Q: What does HISS give for CaZr2SeO8 (Cmmm, #65) (in the CaZr2TeO8 lattice)?
A: The theoretical energy band gap is 3.64 eV.

Task: estimate the LDA result for Na3TeO3F3 (R3).
Answer: theoretical energy band gap 2.50 eV

Task: estimate the HSE result for NaAlPb2O6 (R3, #146).
Answer: theoretical energy band gap 1.82 eV

Q: What does optPBE-vdW give for NbAgCo4 (F-43m, #216) (in the NbAgCu4 lattice)?
A: The theoretical energy band gap is 0.00 eV.

Task: estimate the HSE result for BaSrF4 (P4/mmm, #123) (1/1 superlattice).
Answer: theoretical energy band gap 8.54 eV

Task: estimate the HSE result for PbSnSSe (P21/m, #11).
Answer: theoretical energy band gap 0.91 eV

Task: estimate the r2SCAN+SOC result for Mo2RuNi (Pmm2, #25).
Answer: theoretical energy band gap 0.00 eV

Task: estimate the HSE result for tetragonal perovskite PbTiO3 (under +0.75% shear between [001] and [100]).
Answer: theoretical energy band gap 3.06 eV

Task: estimate the HSE06+D3(BJ) result for 3R-WS2 (R3m, #160) (under +1.5% shear between [1-100] and [11-20]).
Answer: theoretical energy band gap 1.59 eV
In experiments on unstrained WS2 (3R, R3m), the optical gap is 2.07 eV.

Q: What does HSE give for RhPtCuAl (Pmmm, #47)?
A: The theoretical energy band gap is 0.00 eV.

Task: estimate the HSE result for Ga3P2As (Pmn21, #31).
Answer: theoretical energy band gap 2.03 eV

Task: estimate the HSE result for Ge2SiN4 (Fd-3m) (+3% biaxial strain in the (111) plane, other dimensions held).
Answer: theoretical energy band gap 2.60 eV

Task: estimate the r2SCAN50 result for Na2LaScSeS3 (Pm, #6) (+2% (010) biaxial strain, out-of-plane dimension fixed).
Answer: theoretical energy band gap 5.39 eV

Task: estimate the HSE result for GaAl3SbAs3 (P3m1, #156).
Answer: theoretical energy band gap 0.74 eV

Q: What does RS-DDH give for matlockite (PbFCl) (P4/nmm)?
A: The theoretical energy band gap is 5.12 eV.
Experiment gives it a band gap of 5.2 eV (single crystal, reflection spectroscopy).

Task: estimate the PBEsol0 result for HfTi2SiO8 (Cmm2, #35) (at 1.5 GPa).
Answer: theoretical energy band gap 4.12 eV